Calculated properties

SiO<sub>2</sub> (silica) (P6<sub>2</sub>22); HSE06@PBE; calculated minimum direct energy gap: 7.726 eV; vs lab value: SiO2 (P42/mnm): optical gap 8.75 eV (single crystal, 290 K, optical absorption threshold)
NaRuS<sub>2</sub> (P-3m1); PBEsol; frequency of the lowest Γ-point optical mode (negative values denote imaginary frequencies): 65.68 1/cm
BaPdIrSi<sub>2</sub> (I-4m2); PET-OMat-S (machine-learned potential); frequency of the lowest Γ-point optical mode (negative values denote imaginary frequencies): 81.59 1/cm
Cd<sub>2</sub>SSe (Cccm); r²SCAN; energy relative to the ordered I41/amd structure: 0.148 meV atom⁻¹
C<sub>6</sub>H<sub>12</sub>N<sub>2</sub>Te<sub>4</sub> (P-1); rVV10; Hill-averaged shear modulus G<sub>H</sub>: 7.83 GPa; VRH Young's modulus: 20.80 GPa; median of the energy distribution of optical transitions: 2.751 eV; VRH Poisson's ratio: 0.328; directionally averaged hole effective mass (harmonic mean): 0.893 m0
ZnSe (zinc selenide) (P6<sub>3</sub>/mmc); LDA; atomic volume: 18 Å³ per atom; vs lab value: ZnSe (F-43m): volume 22.76 Å³/atom (diffraction)
NaCl (sodium chloride) (R3m), -1.5% biaxial strain parallel to (11-20); r²SCAN; atomic volume: 29 Å³ per atom; vs lab value: unstrained NaCl (Fm-3m): volume 22.19 Å³/atom (diffraction)
Ti<sub>3</sub>HfC<sub>4</sub> (Cmmm), biaxially strained by -3% in the (001) plane, cell otherwise fixed; TM; electronic DOS in a window of about ±0.2 eV centered on the Fermi energy: 0.142 states/eV per atom; energy difference ΔE with respect to the unstrained lattice: 41.71 meV atom⁻¹; direction-averaged in-plane stress σ<sub>ip</sub> (positive for tension): -21.97 GPa
CsZnCdBO<sub>3</sub>Cl<sub>2</sub> (R3), at 1.5 GPa; HSE06; lattice parameter along the a axis: 5.130 Å; unit cell dimension c: 28.38 Å; mass per unit volume: 3.393 g/cm3; avg. NN distance r<sub>NN</sub>: 1.962 Å; shortest Cl–neighbor distance in the first coordination shell: 2.250 Å; first-shell Cl bond distance (max.): 2.438 Å
PbBi<sub>2</sub>Te<sub>2</sub>Se<sub>2</sub> (P2/m), [100] axis strained by +3%, remaining dimensions unchanged; r²SCAN+rVV10; directionally averaged hole effective mass (harmonic mean): 0.332 m0; energy difference ΔE with respect to the unstrained lattice: 5.981 meV atom⁻¹; uniaxial stress (+ tensile, − compressive): 1.981 GPa
ZnBi<sub>2</sub>Te (R3m); PBEsol+D3; K<sub>0</sub>: 41 GPa
U<sub>2</sub>NiZnSn<sub>2</sub> (P-6m2), +2% biaxial strain parallel to (0001); r²SCAN; electronic DOS in a window of about ±0.2 eV centered on the Fermi energy: 0.797 states/eV per atom; near-E<sub>F</sub> spin polarization: 40.33 %; maximum local spin moment: 2.913 Bohr magnetons; energy difference ΔE with respect to the unstrained lattice: 7.628 meV atom⁻¹; direction-averaged in-plane stress σ<sub>ip</sub> (positive for tension): 3.198 GPa
La<sub>2</sub>Pt<sub>3</sub>Hg<sub>3</sub> (Amm2), -2.4% biaxial strain parallel to (001); r²SCAN; atomic volume: 23 Å³ per atom
rutile tungsten dioxide, at 3 GPa; LDA; electronic DOS in a window of about ±0.2 eV centered on the Fermi energy: 0.271 states/eV per atom
LaGaSe<sub>2</sub> (Cm); PBE0; atomic volume: 25 Å³ per atom
La<sub>2</sub>PdZnAs<sub>2</sub>O<sub>2</sub> (P-4m2); r²SCAN; lattice parameter along the a axis: 4.103 Å; unit cell dimension c: 8.925 Å; mass per unit volume: 6.980 g/cm3; avg. NN distance r<sub>NN</sub>: 2.461 Å
Na2Fe2OSe2 (I4/mmm), spins up-up-down-down; r²SCAN; electronic DOS in a window of about ±0.4 eV centered on the Fermi energy: 0.300 states/eV per atom; maximum local spin moment: 3.508 Bohr magnetons; relative energy ΔE (FM start = 0): -3.647 meV per Fe atom; vs lab value: Na2Fe2OSe2 (I4/mmm): ordered moment 3 μB (powder, for Fe, 57Fe Mössbauer hyperfine field extrapolated to 0 K)
ScPtCoCu (Pmmm); PBEsol; magnetic moment: 0.2 Bohr magnetons per atom
Cd5HgS3TeSe2 (Cm), -2.4% biaxial strain in the (001) plane, other dimensions held; SevenNet-0 (machine-learned potential); energy difference ΔE with respect to the unstrained lattice: 10.46 meV atom⁻¹; direction-averaged in-plane stress σ<sub>ip</sub> (positive for tension): -2.537 GPa
Ni<sub>2</sub>Au (P-3m1), in the Rh<sub>2</sub>Au lattice; r²SCAN+SOC; calculated bandgap energy: 0.0 eV
MnGaGe (P4/nmm), +2% biaxial strain parallel to (001); PBEsol; magnetic moment: 0.5 Bohr magnetons per atom; vs lab value: unstrained MnGaGe (P4/nmm): net moment 0.553 μB/atom (at 4.2 K, from the saturation magnetisation)
Ta<sub>3</sub>MoC<sub>4</sub> (Pm-3m); optB88-vdW; E<sub>f</sub>: -0.5 eV atom⁻¹
Pt8Al (I4/mmm), -3% uniaxial strain along [001]; MEAM (force field); energy difference ΔE with respect to the unstrained lattice: 6.029 meV atom⁻¹; uniaxial stress (+ tensile, − compressive): -4.125 GPa
Nb<sub>4</sub>B<sub>2</sub>SnSe (P-6m2); MACE-MPA-0 (machine-learned potential); E<sub>f</sub>: -0.6 eV atom⁻¹
VCo<sub>3</sub> (I4/mmm); PBEsol; E<sub>f</sub>: -0.2 eV atom⁻¹
Tl<sub>2</sub>CrFCl<sub>3</sub> (Immm); r²SCAN; maximum local spin moment: 3.272 Bohr magnetons
In13C2 (R-3m); r²SCAN; mass per unit volume: 5.906 g/cm3; avg. NN distance r<sub>NN</sub>: 2.400 Å; lattice parameter along the a axis: 8.511 Å; unit cell dimension c: 20.40 Å; average distance from the In site to the atoms in its nearest-neighbour shell: 2.900 Å
ZrTiN<sub>2</sub> (C2); HSE06; calculated bandgap energy: 0.0 eV
MnAs (manganese arsenide) (Pnma); HSEsol; maximum local spin moment: 3.271 Bohr magnetons; vs lab value: MnAs (P63/mmc): ordered moment 3.3 μB (for Mn, at 4 K, by neutron diffraction)
W<sub>5</sub>Se<sub>2</sub> (I4/mmm); GFN1-xTB (tight binding) (remark: doubtful: it relaxed to a cell whose proportions differ from the given one's by over 8%); electronic DOS in a window of about ±0.2 eV centered on the Fermi energy: 0.672 states/eV per atom; Hill-averaged shear modulus G<sub>H</sub>: 28.10 GPa; VRH Young's modulus: 75.56 GPa; elastic modulus C<sub>11</sub>: 165.1 GPa; elastic modulus C<sub>12</sub>: 53.88 GPa; elastic modulus C<sub>13</sub>: 54.68 GPa
MnB<sub>4</sub> (manganese tetraboride) (Pnnm), +1% biaxial strain parallel to (100); MS0; magnetic moment: 0.1 Bohr magnetons per atom
SbI2 (C2/m); PET-OMAD-S+D3(BJ) (machine-learned potential); Hill-averaged shear modulus G<sub>H</sub>: 9.14 GPa; VRH Young's modulus: 24.04 GPa; VRH Poisson's ratio: 0.316